| Crystal | Space group | Case | Theory | Remark | V/N [Å3/atom] | lab value |
|---|---|---|---|---|---|---|
| Au1 Cs2 Sb1 | #63 | - | r2SCAN meta-GGA | - | 42.7 | - |
| Au1 In1 Pd4 | #65 | - | r2SCAN meta-GGA | - | 16.1 | - |
| Li1 Na1 Ra1 Sn1 Te4 | #82 | - | PET-MAD-S 1.6 (machine-learned potential) | - | 36.9 | - |
| Ag2FeSe2O6 | R-3m | - | r2SCAN meta-GGA | not the ground state | 13.4 | - |
| V4Co5Sb5 | I-4 | +2% biaxial strain in the (100) plane | r2SCAN meta-GGA | - | 17.1 | - |
| La2NiAs | Pnma | - | DFT (PBEsol) | - | 23.7 | - |
| Co1 Ir1 Zr1 | #74 | - | r2SCAN meta-GGA | - | 15.1 | - |
| Al4 In1 N12 Sc6 Y1 | #8 | - | DFT (PBEsol) | - | 13.3 | - |
| Cd1 Mg4 S8 Zn3 | #5 | - | DFT (PBEsol) | - | 21.5 | - |
| Nb4Ge2BC | P312 | - | MACE-MPA-0 (machine-learned potential) | - | 14.6 | - |
| lead(II) oxide (PbO) | #186 | - | DFT-LDA | - | 19.8 | PbO (P4/nmm): volume = 19.63 Å³/atom (78 K, diffraction) |
| C1 N1 Nb1 W1 | #6 | - | DFT (PBEsol) | - | 12.6 | - |
| Cs1 I6 Mn1 Sc1 | #149 | +3% biaxial strain in the (0001) plane | CHGNet 0.3.0 (machine-learned potential) | - | 49.0 | - |
| As4 Ga1 In3 | #38 | +3% biaxial strain in the (001) plane | HSE06 hybrid DFT | - | 29.5 | - |
| Ba1 Mg1 O6 Sn2 | #146 | - | DFT (PBEsol) | - | 13.2 | - |
| Al3 As7 Ga3 In1 | #160 | - | DFT (PBEsol) | - | 23.5 | - |
| C9H5N | P-1 | - | PET-MAD-S 1.6+D3(BJ) (machine-learned potential) | - | 11.2 | volume = 11.57 Å³/atom (173 K, diffraction) |
| uranium diarsenide (UAs2) | #129 | - | DFT (PBEsol) | - | 20.2 | volume = 21.15 Å³/atom (diffraction) |
| Re4 Ta2 W1 | #12 | - | r²SCAN+SOC | - | 15.7 | - |
| Pd3In | Pm-3m | - | DFT (PBEsol) | - | 15.7 | - |
| Hf1 In1 Ti3 Zr3 | #156 | - | SOGGA | - | 19.8 | - |
| Ba1 Fe1 La1 O6 Ti1 | #82 | - | MACE-MPA-0 (machine-learned potential) | not the ground state | 12.9 | - |
| As1 Au1 Se1 | #11 | at 6 GPa | DFT (PBEsol) | - | 18.9 | - |
| F6 Pb1 Rb1 Rh1 | #216 | at 2 GPa | DFT (PBEsol) | - | 14.1 | - |